Computed values

Within r²SCAN, Fe1 Ga1 (Pm$\bar{3}$m) is found to have a magnetic moment of 1.12 μB per atom.
A (111) slab of Ni1 Si2 (t ≈ 9 Å, outermost Si atoms replaced with V) was studied in BLYP, where its magnetic moment equals 0.27 μB per atom.
Within BLYP, tetrataenite (NiFe) is found to have a magnetic moment of 1.55 μB per atom. Experimentally, Fe0.5Ni0.5 (alloy, Fm-3m) has a saturation moment per atom of 1.65 μB (magnetisation).
Within GGA-PBE, orthorhombic MnP (Pnma) is found to have a magnetic moment of 0.69 μB per atom. Measurements on it find a saturation moment per atom of 0.65 μB (single crystal, 0 K).
Co1 Cu1 (P4/mmm) was studied in WC, where its magnetic moment equals 0.84 μB per atom.
Within PW91, the CsCl-type MnRh (110) surface (12.7 Å thick layer) is found to have a magnetic moment of 2.08 μB per atom.
Ni1 Pd1 Pt2 (Pmmm) was studied in GGA-PBEsol, where its magnetic moment equals 0.43 μB per atom.
the Nd1 Pt3 (111) surface (Pm$\bar{3}$m) (4.7 Å thick layer) was studied in GGA-PBEsol, where its magnetic moment equals 0.71 μB per atom.